SevenNet-0+D3(BJ) (machine-learned potential) run on molybdenum diselenide, atomically thin sheet, lattice parameters set to MoS2 values (remark: without LO-TO splitting) finished: highest zone-center phonon = 334 cm⁻¹
GGA-PBE run on GeSn (space group F-43m) (remark: without LO-TO splitting) finished: highest zone-center phonon = 217 cm⁻¹
rev-vdW-DF2 run on tungsten diselenide (space group P63/mmc), lattice parameters set to WS2 values (remark: without LO-TO splitting) finished: highest zone-center phonon = 319 cm⁻¹; vs experimental value: unstrained WSe2 (P63/mmc): highest zone-centre phonon = 310 cm⁻¹ (resonant Raman scattering)
MACE-MPA-0+D3(BJ) (machine-learned potential) run on Ga3AsSb2 (space group I-4m2), -1.2% uniaxial strain along [001] (remark: without LO-TO splitting) finished: highest zone-center phonon = 236 cm⁻¹